Simulation summary

compound & space group & case & theory & remark & result & experiment \\
\hline
WC-type WN & - & under uniaxial strain of -0.75% in the [11$\bar{2}$0] direction & DFT-PBE & - & lowest zone-center optical phonon frequency (negative if imaginary) 453.8 cm⁻¹ & - \\
TaSbO$_5$ & Pm & - & MACE-MPA-0 (machine-learned potential) & doubtful & Voigt–Reuss–Hill shear modulus 78.66 GPa; E$_{VRH}$ 206.3 GPa; Voigt-Reuss-Hill Poisson ratio ν$_{VRH}$ 0.312; longitudinal wave velocity of the polycrystalline aggregate 6.715 km s⁻¹; polycrystalline transverse sound velocity 3.512 km s⁻¹; Debye characteristic temperature from elastic data 482.6 K & - \\
Si$_5$C$_4$Ge & P3m1 & P = 8 GPa & DFT-PBEsol & - & a-axis length 3.014 Å; cell length c 14.47 Å; volumetric mass density 3.808 g/cm3; mean nearest-neighbour (NN) spacing 1.911 Å; minimum first-shell coordination distance d$_{min}$ of C 1.847 Å; distance from C to its farthest first-shell neighbor 1.890 Å & - \\
Zr$_2$SiAs & Pmn2$_1$ & - & PET-MAD-S 1.6 (machine-learned potential) & - & lowest zone-center optical phonon frequency (negative if imaginary) 71.98 cm⁻¹ & - \\
SrCa2F6 & I4/mmm & +2% biaxial strain in the (001) plane & DFT-PBE & - & calculated VBM–CBM gap 6.67 eV & - \\
HfW$_2$TiSi$_4$ (hafnium tungsten titanium silicide) & Pm & +1% biaxial (001) strain at constant perpendicular cell length & DFT-PBE & - & DOS within ~0.2 eV of E$_F$ 0.331 states/eV per atom & - \\
NiO (nickel oxide) & R$\bar{3}$m & +3% biaxial (0001) strain at constant perpendicular cell length & DFT-PBE & - & largest single-site spin moment (m$_{max}$) 1.375 μ_B; energy relative to the unstrained structure 20.31 meV/atom; average in-plane normal stress (+ tensile, − compressive) 11.46 GPa & unstrained NiO (rhombohedral, R-3m): ordered moment 2 μB (for Ni, neutron diffraction) \\
Ti$_4$CN$_3$ & Pm$\bar{3}$m & - & DFT (r2SCAN) & - & mean atomic volume 9.7 Å3/atom & - \\
HfTi$_4$Al$_2$N$_7$ (hafnium titanium aluminum nitride) & R3m & - & DFT (r2SCAN) & doubtful: it includes the strain energy of another functional's geometry & enthalpy of formation -1.73 eV atom⁻¹ & - \\
GeHf$_2$N$_4$ & Pm & - & DFT-PBEsol & - & calculated VBM–CBM gap 1.29 eV & - \\
α-Cs3Sb2Cl9 & P321 & - & PBE0@PBE & - & calculated E$_g$ (direct) 3.867 eV & Cs3Sb2Cl9 (orthorhombic beta phase, Pnma): optical gap 2.98 eV (UV-vis diffuse reflectance) \\
intermetallic Fe$_5$Co$_6$Pt$_2$Cu & P4mm & - & EAM (force field) & - & mean atomic volume 11.5 Å3/atom & - \\
HfSnS3Se & P3m1 & +2.4% uniaxial strain along [1-100] & DFT-PBEsol & - & m$_h$* (harmonic average over directions) 0.301 m₀ & - \\
MgZnGe2O6 & R3 & - & SevenNet-l3i5 (machine-learned potential) & - & mean atomic volume 10.2 Å3/atom & - \\
WMoS$_4$ (tungsten molybdenum sulfide) & P$\bar{6}$m2 & ε$_{biax}$ = +1.5% in the (0001) plane & PBE+D3(BJ) & - & m$_h$* (harmonic average over directions) 0.619 m₀; energy relative to the unstrained structure 6.927 meV/atom; average in-plane normal stress (+ tensile, − compressive) 4.153 GPa & - \\
AlGa$_2$As$_2$Sb & I$\bar{4}$m2 & - & PET-MAD-S 1.6 (machine-learned potential) & - & enthalpy of formation -0.41 eV atom⁻¹ & - \\